{"compound": "KCl (potassium chloride)", "method": "DFT (PBE)", "bulk modulus K [GPa]": 16, "experiment": "bulk modulus 18 GPa (298 K)"}
{"compound": "orthorhombic cesium lead tribromide", "method": "revPBE+D3", "bulk modulus K [GPa]": 17, "experiment": "bulk modulus 17.5 GPa (orthorhombic perovskite, 300 K, high-pressure synchrotron powder XRD)"}
{"compound": "rutile manganese difluoride", "space_group": "P42/mnm", "method": "revPBE+D3", "remark": "D3 may have made this false", "bulk modulus K [GPa]": 84, "experiment": "bulk modulus 89 GPa (rutile, ultrasonic)"}
{"compound": "GdAl2", "space_group": "Fd-3m", "method": "r2SCAN+D3", "bulk modulus K [GPa]": 85, "experiment": "bulk modulus 75.3 GPa"}